First-principles data

Crystal & Symmetry & System & Functional & Remark & Result & measured \\
\hline
Ba₂GaNbO₆ & No. 123 & -2.4% uniaxial strain along [100], other dimensions held & DFT-PBEsol & - & wavenumber of the lowest-lying optical phonon at the Brillouin zone centre (negative if imaginary) -128.7 cm^-1 & - \\
Ag₂S₃ & No. 71 & - & DFT-PBEsol & - & density of electronic states g(E) within roughly 0.2 eV on either side of the Fermi level 0.418 states/eV per atom & - \\
ordered KInS₁.₅Te₀.₅ & No. 5 & +2% biaxial strain in the (010) plane, other dimensions held & MGGAC & - & computed Eg^dir 2.899 eV & - \\
ordered FeS₀.₅Te₀.₁₂₅Se₀.₃₇₅ & No. 107 & - & rev-vdW-DF2 & - & density of electronic states g(E) within roughly 0.4 eV on either side of the Fermi level 0.777 states/eV per atom & - \\
PbFBr & - & sheet & GLLB-SC & doubtful & hole effective mass mh* harmonically averaged over directions 1.027 m_e & - \\
Mg₂Cd₃InCu₂ & No. 21 & - & DFT-HSE06 & - & computed Eg 0.00 eV & - \\
Cu2PtNiAl4 & Imma & - & DFT-HSE06 & - & computed Eg 0.00 eV & - \\
NbRuCu & I4mm & - & DFT-r2SCAN & - & density of electronic states g(E) within roughly 0.2 eV on either side of the Fermi level 0.629 states/eV per atom; mean Fermi velocity ⟨vF⟩ 2.089 10⁵ m/s; Hill shear modulus 67.46 GPa; VRH Young's modulus 183.3 GPa; elastic stiffness coefficient c11 264.4 GPa; elastic stiffness coefficient c12 225.6 GPa & - \\
Mg₃Zn₃S₂Se₄ & No. 156 & at 4 GPa & DFT-HSE06 & - & computed Eg 3.11 eV & - \\
vanadium(II) selenide & No. 194 & +1.6% uniaxial strain along [1-100] & DFT-PBEsol & not the ground state & mean atomic volume 16.7 Å³/atom & unstrained VSe (P63/mmc): volume 16.59 Å³/atom (diffraction) \\
Sb2InSn & P4/mmm & -1% biaxial strain in the (001) plane & HISS & doubtful & ΔE vs. the undeformed cell 2.685 meV atom⁻¹ & - \\
In₃Ga₃PSb₅ & No. 25 & -3.6% biaxial strain in the (001) plane, other dimensions held & DFT-HSE06 & - & computed Eg 0.00 eV & - \\
ScNi₄Zn & No. 216 & +1.5% biaxial strain in the (001) plane & DFT-HSE06 & - & computed Eg 0.00 eV & - \\
GeI₃ & No. 148 & - & DFT (LDA) & - & mean atomic volume 38.2 Å³/atom & - \\
platinum & No. 166 & - & PET-OMAD-S (machine-learned potential) & - & mean atomic volume 15.1 Å³/atom & Pt (Fm-3m): volume 15.09 Å³/atom (diffraction) \\
ordered AlAs₀.₇₅Sb₀.₂₅ & No. 160 & -2% uniaxial strain along [0001] & DFT-PBEsol & - & electron band mass 0.32 m_e & - \\